gray tin (tin) by GFN1-xTB (tight binding) => Vickers hardness predicted by an empirical model 2.711 GPa, v_L (polycrystal) 3.800 km s⁻¹, polycrystalline transverse sound velocity 1.771 km s⁻¹, Debye temperature Θ_D from the average sound velocity 182.5 K [experiment: Debye temperature = 210 K (gray, calorimetric, low-temperature limit); Sn (I41/amd): Vickers hardness = 0.0647 GPa (polycrystal, load 0.49 N, 298 K, Vickers microhardness), longitudinal speed of sound = 3.32 km/s (polycrystal, 295 K), transverse speed of sound = 1594 m/s (293 K)]
indium antimonide-I by PBE => Vickers hardness predicted by an empirical model 2.963 GPa, v_L (polycrystal) 3.421 km s⁻¹, polycrystalline transverse sound velocity 1.903 km s⁻¹, Debye temperature Θ_D from the average sound velocity 190.6 K [experiment: Knoop hardness = 2.2 GPa (sphalerite, 25 g load), longitudinal speed of sound = 3.59 km/s (293 K), transverse speed of sound = 1.91 km/s (293 K), Debye temperature = 206 K (calorimetric, limit T to 0 K)]
Sn₅Si₃ (P-43m, No. 215) by LDA => Vickers hardness predicted by an empirical model 5.712 GPa, v_L (polycrystal) 4.640 km s⁻¹, polycrystalline transverse sound velocity 2.720 km s⁻¹, Debye temperature Θ_D from the average sound velocity 297.4 K
zincblende gallium antimonide (F-43m, No. 216) by r2SCAN => Vickers hardness predicted by an empirical model 4.812 GPa, v_L (polycrystal) 4.144 km s⁻¹, polycrystalline transverse sound velocity 2.406 km s⁻¹, Debye temperature Θ_D from the average sound velocity 259.1 K [experiment: microindentation hardness = 469 kgf/mm² (zinc blende, 20 g load, PMT-3 microhardness tester), longitudinal speed of sound = 4.26 km/s (298 K), transverse speed of sound = 2.52 km/s, Debye temperature = 269 K (zincblende, calorimetric, low-temperature limit)]
cubic gallium phosphide by MACE-MPA-0 (machine-learned potential) => Vickers hardness predicted by an empirical model 6.224 GPa, v_L (polycrystal) 5.811 km s⁻¹, polycrystalline transverse sound velocity 3.209 km s⁻¹, Debye temperature Θ_D from the average sound velocity 386.6 K [experiment: Knoop hardness = 8.34 GPa, longitudinal speed of sound = 6.32 km/s (298 K), transverse speed of sound = 3.75 km/s, Debye temperature = 445 K (zincblende)]
γ-tin nitride by PET-MAD-S 1.6+D3(BJ) (machine-learned potential) => Vickers hardness predicted by an empirical model 15.68 GPa, v_L (polycrystal) 6.637 km s⁻¹, polycrystalline transverse sound velocity 3.723 km s⁻¹, Debye temperature Θ_D from the average sound velocity 523.9 K [experiment: Vickers hardness = 11 GPa (γ, spinel)]
InN (F-43m) by optB88-vdW => Vickers hardness predicted by an empirical model 7.322 GPa, v_L (polycrystal) 5.213 km s⁻¹, polycrystalline transverse sound velocity 2.734 km s⁻¹, Debye temperature Θ_D from the average sound velocity 357.7 K [experiment: InN (P63mc): Vickers hardness = 11.2 GPa, Debye temperature = 660 K (calorimetric, fit over narrow temperature range, heat capacity Debye fit)]
diamond-cubic germanium (Fd-3m, No. 227) by PET-OMat-S (machine-learned potential) => Vickers hardness predicted by an empirical model 6.331 GPa, v_L (polycrystal) 4.708 km s⁻¹, polycrystalline transverse sound velocity 2.888 km s⁻¹, Debye temperature Θ_D from the average sound velocity 329.1 K [experiment: microindentation hardness = 800 kgf/mm² (single crystal), longitudinal speed of sound = 5.41 km/s, transverse speed of sound = 3.2 km/s (cubic), Debye temperature = 360 K (diamond, mean value)]
In₄PN₃ (P-43m, No. 215) by GFN1-xTB (tight binding) => Vickers hardness predicted by an empirical model 3.683 GPa, v_L (polycrystal) 4.324 km s⁻¹, polycrystalline transverse sound velocity 2.082 km s⁻¹, Debye temperature Θ_D from the average sound velocity 258.3 K
In₄SbN₃ (P-43m, No. 215) by SevenNet-l3i5 (machine-learned potential) => Vickers hardness predicted by an empirical model 3.567 GPa, v_L (polycrystal) 4.332 km s⁻¹, polycrystalline transverse sound velocity 1.914 km s⁻¹, Debye temperature Θ_D from the average sound velocity 236.7 K
diamond cubic Si (Fd-3m) by MACE-MPA-0 (machine-learned potential) => Vickers hardness predicted by an empirical model 7.427 GPa, v_L (polycrystal) 8.158 km s⁻¹, polycrystalline transverse sound velocity 4.642 km s⁻¹, Debye temperature Θ_D from the average sound velocity 562.0 K [experiment: Vickers hardness = 11.7 GPa (175 g load), longitudinal speed of sound = 8.4 km/s (298 K), transverse speed of sound = 5.32 km/s (298 K, quasi-isotropic), Debye temperature = 647 K (diamond, 0 K)]
zinc-blende GaAs (F-43m) by GFN1-xTB (tight binding) => Vickers hardness predicted by an empirical model 4.457 GPa, v_L (polycrystal) 4.362 km s⁻¹, polycrystalline transverse sound velocity 2.432 km s⁻¹, Debye temperature Θ_D from the average sound velocity 279.2 K [experiment: microindentation hardness = 721 kgf/mm² (zinc blende, 20 g load, PMT-3 microhardness tester), longitudinal speed of sound = 5150 m/s, transverse speed of sound = 3.35 km/s (300 K), Debye temperature = 360 K (300 K)]
germanium nitride (I-43d, No. 220) by PET-MAD-S 1.6 (machine-learned potential) => Vickers hardness predicted by an empirical model 16.65 GPa, v_L (polycrystal) 7.809 km s⁻¹, polycrystalline transverse sound velocity 4.367 km s⁻¹, Debye temperature Θ_D from the average sound velocity 646.1 K [experiment: Ge3N4 (Fd-3m): Vickers hardness = 28 GPa (load 1 N)]
zinc-blende InAs (F-43m) by PBE => Vickers hardness predicted by an empirical model 3.812 GPa, v_L (polycrystal) 3.929 km s⁻¹, polycrystalline transverse sound velocity 2.179 km s⁻¹, Debye temperature Θ_D from the average sound velocity 233.5 K [experiment: Knoop hardness = 3.8 GPa, longitudinal speed of sound = 4.35 km/s, transverse speed of sound = 2.35 km/s, Debye temperature = 249 K (sphalerite)]
InB3As4 (P-43m) by RPBE+D3 (remark: doubtful) => Vickers hardness predicted by an empirical model 8.978 GPa, v_L (polycrystal) 5.673 km s⁻¹, polycrystalline transverse sound velocity 3.340 km s⁻¹, Debye temperature Θ_D from the average sound velocity 425.2 K
In₄SbAs₃ (P-43m, No. 215) by LDA => Vickers hardness predicted by an empirical model 3.906 GPa, v_L (polycrystal) 3.960 km s⁻¹, polycrystalline transverse sound velocity 2.122 km s⁻¹, Debye temperature Θ_D from the average sound velocity 229.3 K